At the LAK level, Hf2CAl [Imm2] (remark: doubtful: it includes the strain energy of another functional's geometry) shows a formation energy from the elements of -0.25 eV per atom.
At the PBE level, Al₂GaScO₆ [#146] (remark: doubtful: it includes the strain energy of another functional's geometry) shows a formation energy from the elements of -2.81 eV per atom.
According to r2SCAN, In₂O₃ [#12] ((100) plane strained biaxially by +2%, remaining dimensions unchanged) has a CBM effective mass of 0.17 m₀. Experiment gives unstrained In2O3 (Ia-3) an electron mass of 0.3 m_e (crystalline).
At the r2SCAN level, VY₂PO₈ [#119] ((001) plane strained biaxially by -3%, remaining dimensions unchanged) shows a strain energy per atom of 25.32 meV per atom and a mean in-plane stress σ∥ (positive = tensile) of -11.17 GPa.
According to PET-OMat-S (machine-learned potential), SiGe [#194] (remark: doubtful: it relaxed to a cell whose proportions differ from the given one's by over 8%) has a relative energy vs. the I-4m2 polymorph of 40.75 meV per atom.
According to MACE-MPA-0 (machine-learned potential), W₂ZnMgO₈ [#3] ((001) plane strained biaxially by +2%) has a strain energy per atom of 5.819 meV per atom and a mean in-plane stress σ∥ (positive = tensile) of 3.741 GPa.
According to WC, Sc [#229] has an average DOS within approximately ±0.4 eV of the Fermi level of 2.225 states/eV per atom.
At the r2SCAN level, AlAgCaLi [#216] (10 GPa) shows an average DOS within approximately ±0.2 eV of the Fermi level of 0.471 states/eV per atom and a Fermi velocity averaged over the Fermi surface of 5.154 10⁵ m/s.
At the PBEsol level, Pb5STe4 [I4/mmm] (+2% biaxial strain in the (001) plane) shows a V/N of 33.2 A^3/atom.
According to SevenNet-l3i5 (machine-learned potential), BiMn₂As [#187] has a V/N of 19.9 A^3/atom.
According to PBE, In₂PSb [#166] (with the lattice vectors of In₂AsSb) has an avg. NN distance rNN of 2.905 angstrom and an average of the 6 shortest interatomic distances from the P site of 2.823 angstrom.
According to PBE, beta-Ta₂N (+2.4% uniaxial deformation along [0001]) (remark: doubtful) has a strain energy per atom of 7.422 meV per atom.
At the PBEsol level, Co₆FeMn [#123] (remark: doubtful) shows an average DOS within approximately ±0.2 eV of the Fermi level of 1.244 states/eV per atom, a spin polarization near EF of -45.45 % and a largest local magnetic moment (spin contribution) of 2.520 μ_B.
At the PBE level, CsCl-type YMg shows a Debye temperature ΘD from the average sound velocity of 273.4 K.
At the WC level, Bi₂Pb₂O₅ [#14] (remark: doubtful) shows a CBM effective mass of 0.72 m₀.
At the PBEsol level, SnGeO₄ [#14] ((001) plane strained biaxially by +1%) shows a lattice parameter along the a axis of 5.529 angstrom, a unit cell dimension b of 4.683 angstrom, a c lattice constant of 5.465 angstrom, a crystallographic density Dx of 6.489 g/cm^3, an avg. NN distance rNN of 1.920 angstrom and a shortest Ge nearest-neighbour distance of 1.879 angstrom.
According to GW (G0W0 from PBE), GeSi₂O₆ [#5] has a theoretical bandgap of 7.42 eV.
At the optB88-vdW level, a sheet of CuGaBr4 (+4% biaxial strain in its plane) shows a conduction band minimum below the vacuum level of 5.34 eV.
At the r2SCAN level, FeCuAsO₄ [#62] shows a largest local magnetic moment (spin contribution) of 3.640 μ_B.
According to PET-OMat-S (machine-learned potential), Ni₇FeMn₆ [#123] has a formation energy from the elements of -0.05 eV per atom.
According to MACE-MPA-0 (machine-learned potential), MgZnO2 [C2] (+0.75% uniaxial strain along [010]) has a V/N of 12.3 A^3/atom.
At the PBE level, tetrataenite (FeNi) (-0.8% uniaxial deformation along [001]) shows a net spin moment of 1.64 μB per atom. When unstrained FeNi (alloy, Fm-3m) is measured, the saturation moment per atom is 1.64 μB (magnetic induction).
According to GFN1-xTB (tight binding), α-Ga2O3 [R-3c] (-2% uniaxial strain along [0001]) has a strain energy per atom of 2.438 meV per atom and a uniaxial stress (+ tensile, − compressive) of -3.737 GPa.
At the PBEsol level, BiInS [#156] shows an average DOS within approximately ±0.4 eV of the Fermi level of 0.426 states/eV per atom.